Simulation summary

DFT (r2SCAN) run on tetragonal ordered Cd0.8Zn0.2Te (I-4), chlorine substitutional on tellurium (next to 3 Cd and 1 Zn), 1 of 15 replaced finished: length of lattice vector a = 10.22 Å, cell length c = 6.481 Å, average of the 4 shortest interatomic distances from the doping site = 2.790 Å, ΔV_atom/V_atom = 0.188 %
DFT (r2SCAN) run on tetragonal La2Rh3CuAl4 (P-4m2), manganese substitutional on copper, 1 of 4 replaced finished: length of lattice vector a = 4.267 Å, cell length c = 10.39 Å, average of the 4 shortest interatomic distances from the doping site = 2.568 Å, ΔV_atom/V_atom = 0.354 %
DFT (r2SCAN) run on trigonal Ru5Rh3Co4 (P3m1), platinum substitutional on rhodium (site 3 of 3), 16.7% Pt substitution finished: length of lattice vector a = 2.670 Å, cell length c = 25.07 Å, average of the 12 shortest interatomic distances from the doping site = 2.700 Å, ΔV_atom/V_atom = 0.589 %
hybrid DFT (HSE06) run on tetragonal Rb2TeBr4I2 (I4/m), chlorine substitutional on bromine, 1 of 20 replaced finished: length of lattice vector a = 7.946 Å, average distance from the dopant atom to the nearest neighboring atom = 2.550 Å, ΔV_atom/V_atom = -0.259 %
DFT (PBEsol) run on hexagonal KYO2 (P63/mmc) finished: length of lattice vector a = 3.432 Å, cell length c = 12.33 Å
DFT (r2SCAN) run on orthorhombic Hf10MoGe5 (Amm2), long dopant–dopant distance finished: length of lattice vector a = 11.17 Å, cell length b = 13.85 Å, cell length c = 7.962 Å, d_min(Mo–Mo) = 5.585 Å
DFT (r2SCAN) run on HfZrSn (P4/nmm), Ge substituting for Sn, 1 in 8 finished: length of lattice vector a = 4.124 Å, cell length c = 7.884 Å, average of the 9 shortest interatomic distances from the doping site = 2.896 Å, ΔV_atom/V_atom = -1.528 %
DFT (PBEsol) run on tetragonal Zr2Fe2In (P4/mbm), molybdenum substitutional on zirconium, 1 of 12 replaced finished: length of lattice vector a = 7.077 Å, cell length c = 3.340 Å, average of the 6 shortest interatomic distances from the doping site = 2.560 Å, ΔV_atom/V_atom = -1.506 %
HSE06+D3 run on orthorhombic H2HgNCl (Pmma) finished: length of lattice vector a = 6.791 Å, cell length b = 4.387 Å, cell length c = 5.078 Å, ρ = 5.534 g/cm3, mean nearest-neighbour (NN) spacing = 1.489 Å, average spacing between adjacent layers = 5.077 Å; vs experiment: H2HgNCl (phase not stated): density 5.7 g/cm³ (293 K)
DFT (r2SCAN) run on full-Heusler MnPd2Sn finished: length of lattice vector a = 6.390 Å, ρ = 9.837 g/cm3, mean nearest-neighbour (NN) spacing = 2.767 Å, shortest interatomic distance = 2.767 Å; vs experiment: a = 6.38 Å (L21, 298 K)
DFT (r2SCAN) run on InTe-II finished: length of lattice vector a = 6.228 Å; vs experiment: a = 6.154 Å (NaCl type, metastable, retained from high pressure, X-ray powder diffraction)
DFT (r2SCAN) run on orthorhombic La2PdCu3Sn4 (C222), gallium substitutional on tin (site 2 of 3), 1 of 12 replaced finished: length of lattice vector a = 6.369 Å, cell length b = 6.398 Å, cell length c = 10.57 Å, average of the 4 shortest interatomic distances from the doping site = 2.530 Å, ΔV_atom/V_atom = -1.300 %
DFT (r2SCAN) run on hexagonal Ba3CaRu2O9 (P63/mmc), tellurium substitutional on ruthenium, 1 of 4 replaced (remark: not the ground state) finished: length of lattice vector a = 5.934 Å, cell length c = 14.70 Å, average of the 6 shortest interatomic distances from the doping site = 1.936 Å, ΔV_atom/V_atom = 3.443 %
DFT (r2SCAN) run on tetragonal RuSn2 (I4/mcm) finished: length of lattice vector a = 6.385 Å, cell length c = 5.780 Å; vs experiment: a = 6.389, c = 5.693 Å (diffraction)
DFT (r2SCAN) run on orthorhombic NiAl3 (Pmmm), copper substitutional on nickel, 1 of 8 replaced finished: length of lattice vector a = 2.771 Å, cell length b = 3.681 Å, cell length c = 5.435 Å, average of the 12 shortest interatomic distances from the doping site = 2.692 Å, ΔV_atom/V_atom = 0.779 %
DFT (r2SCAN) run on trigonal ZnS (P3m1), vanadium substitutional on zinc (site 3 of 8), 1 of 24 replaced finished: length of lattice vector a = 3.818 Å, cell length c = 24.91 Å, average of the 4 shortest interatomic distances from the doping site = 2.390 Å, ΔV_atom/V_atom = 0.413 %
hybrid DFT (HSE06) run on trigonal SrBi2O6 (P-31m), gold substitutional on bismuth, 1 of 6 replaced finished: length of lattice vector a = 5.491 Å, cell length c = 5.388 Å, average of the 6 shortest interatomic distances from the doping site = 1.980 Å, ΔV_atom/V_atom = -1.869 %
DFT (PBEsol) run on TiCr2, slab model of the (10-10) surface, ~8 Å thick finished: length of lattice vector a = 4.827 Å, cell length b = 7.724 Å, mean nearest-neighbour (NN) spacing = 2.441 Å, distance between the outermost atomic planes = 6.862 Å
DFT (r2SCAN) run on hexagonal Y3InO (P63/mmc), lanthanum substitutional on yttrium, 5.56% La substitution finished: length of lattice vector a = 6.825 Å, cell length c = 5.585 Å, average of the 2 shortest interatomic distances from the doping site = 2.595 Å, ΔV_atom/V_atom = 1.129 %
DFT (r2SCAN) run on zeta′-Au5Sn, molybdenum substitutional on tin, 1 of 4 replaced finished: length of lattice vector a = 5.075 Å, cell length c = 14.58 Å, average of the 12 shortest interatomic distances from the doping site = 2.876 Å, ΔV_atom/V_atom = -1.691 %
DFT (r2SCAN) run on A15 Ta3Sn finished: length of lattice vector a = 5.294 Å; vs experiment: a = 5.278 Å (beta-W type, polycrystal, X-ray diffraction)
DFT (r2SCAN) run on cubic SrPd4Ag (F-43m), cadmium substitutional on silver, 25% Cd substitution finished: length of lattice vector a = 7.629 Å, average of the 16 shortest interatomic distances from the doping site = 3.194 Å, ΔV_atom/V_atom = 0.375 %
DFT (r2SCAN) run on KZnP (P63/mmc), Sn substituting for P, 1 in 8 finished: length of lattice vector a = 4.108 Å, cell length c = 10.34 Å, average of the 3 shortest interatomic distances from the doping site = 2.537 Å, ΔV_atom/V_atom = 4.288 %
r2SCAN+rVV10 run on monoclinic FeNiSe4 (C2/m), manganese substitutional on nickel, 1 of 6 replaced finished: length of lattice vector a = 12.17 Å, cell length b = 3.531 Å, cell length c = 6.147 Å, average of the 6 shortest interatomic distances from the doping site = 2.465 Å, ΔV_atom/V_atom = 1.918 %
DFT (r2SCAN) run on tetragonal ThCuAsO (P4/nmm) finished: length of lattice vector a = 3.964 Å, cell length c = 8.466 Å, ρ = 9.648 g/cm3, mean nearest-neighbour (NN) spacing = 2.442 Å, shortest interatomic distance = 2.403 Å; vs experiment: a = 3.961 Å
r2SCAN+D3(BJ) run on HfCl2Br2 (P2/c) finished: length of lattice vector a = 6.341 Å, cell length b = 7.948 Å, cell length c = 6.194 Å
DFT (PBEsol) run on cubic Li2S finished: length of lattice vector a = 5.655 Å; vs experiment: a = 5.71 Å (fluorite, X-ray diffraction)
DFT (PBEsol) run on AuSb2S2, 2D slab (remark: doubtful: a reported test of magnetic order or of stability may not show what is said of it) finished: length of lattice vector a = 3.953 Å, cell length b = 6.946 Å
DFT (r2SCAN) run on rhombohedral YRh2PdGa4 (R-3m) finished: length of lattice vector a = 4.219 Å, cell length c = 25.75 Å
DFT (r2SCAN) run on orthorhombic Hf4Zn (Fmmm) finished: length of lattice vector a = 4.530 Å, cell length b = 4.555 Å, cell length c = 20.02 Å, ρ = 12.53 g/cm3, mean nearest-neighbour (NN) spacing = 2.958 Å, mean separation ⟨d⟩ between hafnium and its 12 closest neighbors = 3.117 Å
DFT (r2SCAN) run on Sr3IrO6 (P21/c), Y substituting for Sr (8-fold site), 1 in 12 (remark: not the ground state) finished: length of lattice vector a = 5.784 Å, cell length b = 6.037 Å, cell length c = 10.06 Å, average of the 8 shortest interatomic distances from the doping site = 2.531 Å, ΔV_atom/V_atom = -1.369 %
DFT (r2SCAN) run on AlTa2W5 (Pm) finished: length of lattice vector a = 5.511 Å, cell length b = 4.499 Å, cell length c = 5.532 Å, ρ = 16.69 g/cm3, mean nearest-neighbour (NN) spacing = 2.734 Å, β (conventional cell) = 108.4 degrees